crystal; symmetry; case; functional; volume per atom [Å3/atom]; observed
tetragonal GeN4SiZn2; I-4; under biaxial strain of -1% in the (001) plane; DFT (PBEsol); 11; -
hexagonal AgAs2AuBa2; P-6m2; -; r2SCAN meta-GGA; 28; -
rhombohedral MgPb2S5Zn2; R3m; -; DFT (PBEsol); 20; -
B2 AlRu; -; -; TM; 13; volume = 13.39 Å³/atom (diffraction)
monoclinic Ge2Pb; Cm; -; HSE06 hybrid DFT; 29; -
monoclinic SSc4Se3Te2; C2; under biaxial strain of -1% in the (010) plane; DFT (PBEsol); 25; -
trigonal H6IrNaPb; P3m1; -; WC; 11; -
orthorhombic Cd6Co2Ni3Rh; Immm; -; DFT (PBEsol); 15; -
tetragonal Ag3I4Li; I-42m; under biaxial strain of +2% in the (001) plane; r2SCAN meta-GGA; 35; -
tetragonal CuLaN; P4/nmm; -; DFT (PBEsol); 16; -
tetragonal AuHfLu2; P4/mmm; -; WC; 22; -
tetragonal In3SbSe2; I4/mmm; uniaxial strain ε = +0.8% along [110]; DFT (PBEsol); 26; -